formula & space group & case & method & result & lab value \\
\hline
BaSr5O6 & Cmmm & - & DFT-HSE06 & formation enthalpy -2.70 eV/atom & - \\
Ba2TaO3N & Cmc21 & no spin & DFT-r2SCAN & crystal density 7.53 g/cc; energy of cohesion 6.37 eV/atom & - \\
Al2IrLaAs & I4mm & - & DFT-PBE & formation enthalpy -0.95 eV/atom & - \\
chromium(III) oxychloride & Pmmn & transition: Curie & r2SCAN+U fit to orders & paramagnetic Curie temperature θp by total-energy mapping of magnetic orders 131 K; magnon bandwidth from energy mapping 38 meV & Curie-Weiss temperature = 19.2 K (from the magnetic susceptibility, on a single crystal) \\
IrPdF8 & P42_12 & - & DFT-PBE & crystal density 3.55 g/cc; energy relative to competing phases 6 meV per atom; energy of cohesion 3.41 eV/atom; D(EF) 0.90 per eV per atom & - \\
AgMg2InTe4 & I-4 & - & HSEsol & calculated VBM–CBM gap 1.87 eV & - \\
Hg4MnS5 & R3m & - & r2SCAN+rVV10 & average volume per atom 24.7 Å3/atom & - \\
indium iodate & R-3 & - & r2SCAN+rVV10 & formation enthalpy -0.66 eV/atom & - \\
MnCaSrSb2 & Cc & - & DFT-HSE06 & average volume per atom 31.2 Å3/atom & - \\
NbCrBa2O6 & R-3m & - & DFT-r2SCAN & largest atomic magnetic moment 2.30 μ_B; saturation magnetisation μ_0M_s 0.00 T; ferromagnetic stabilization energy relative to the lowest competing magnetic order -25 meV per magnetic atom & - \\
PdK2As2 & Cmcm & - & HSEsol & calculated VBM–CBM gap 1.58 eV & - \\
FeTlO2 & Ima2 & - & r2SCAN linear response, Monte Carlo & Néel point calculated by the linear-response method 947 K & - \\
HgLiNaS2 & P3m1 & - & DFT-r2SCAN & crystal density 4.72 g/cc & - \\
ordered Hg0.5Cd0.5Se & C2/c & start: r²SCAN & GW (G₀W₀@r2SCAN) & calculated VBM–CBM gap 1.89 eV & - \\
Pm4Bi2O9 & Cm & - & DFT-r2SCAN & crystal density 7.38 g/cc; energy relative to competing phases 24 meV per atom & - \\
Cu3YSe3 & R-3 & - & DFT-HSE06 & calculated VBM–CBM gap 2.06 eV & Cu3YSe3 (trigonal, P-3): band gap = 0.88 eV (thermal gap from conductivity) \\
Mn3Tl9LiF24 & R3m & - & r2SCAN+U & calculated VBM–CBM gap 1.51 eV & - \\
ScNaS2 & R-3m & - & r2SCAN+rVV10 & calculated smallest valence-to-conduction band separation at the same k-point 2.81 eV & - \\
PtW & P4/mmm & - & DFT-PBE & shear modulus G 150 GPa; modulus of elasticity in tension 385 GPa & - \\
ZnLa2BaS5 & I4/mcm & - & DFT-r2SCAN & average volume per atom 24.4 Å3/atom & volume = 24.20 Å³/atom (diffraction) \\
Ga6Hg3S11 & P1 & - & DFT-r2SCAN & formation enthalpy -0.62 eV/atom & - \\
Nb3Sb2Te5 & I-43m & - & DFT-r2SCAN & formation enthalpy -0.46 eV/atom & - \\
Mg5Cu3O8 & Pccm & - & DFT-r2SCAN & largest atomic magnetic moment 0.59 μ_B; saturation magnetisation μ_0M_s 0.00 T; ferromagnetic stabilization energy relative to the lowest competing magnetic order -62 meV per magnetic atom & - \\
Cr2CsAs2 & I4/mmm & - & DFT-r2SCAN & average volume per atom 27.4 Å3/atom & - \\
TiPbSr2O6 & P2_1/c & - & DFT-r2SCAN & formation enthalpy -2.66 eV/atom & - \\
NiCs2As2 & Immm & - & DFT-r2SCAN & formation enthalpy -0.48 eV/atom & - \\
TaBS & P-3m1 & - & r2SCAN+rVV10 & crystal density 8.84 g/cc; energy relative to competing phases -35 meV per atom; energy of cohesion 6.95 eV/atom; D(EF) 0.15 per eV per atom & - \\
PbLuLi & P-62m & - & DFT-r2SCAN & crystal density 9.37 g/cc; energy relative to competing phases -70 meV per atom; energy of cohesion 3.48 eV/atom; D(EF) 0.10 per eV per atom & - \\
GaOHF2 & Ima2 & - & r2SCAN+rVV10 & crystal density 4.20 g/cc; energy of cohesion 4.26 eV/atom & - \\
CrCa2Cl6 & P-1 & - & r2SCAN+rVV10 & average volume per atom 24.2 Å3/atom & - \\
Be2EuSi2O7 & C2 & - & DFT-r2SCAN & average volume per atom 10.7 Å3/atom & - \\
PdF2-type cobalt fluoride & - & - & r2SCAN+U & crystal density 4.99 g/cc; energy relative to competing phases 25 meV per atom & CoF2 (P42/mnm): density = 4.5 g/cm³ \\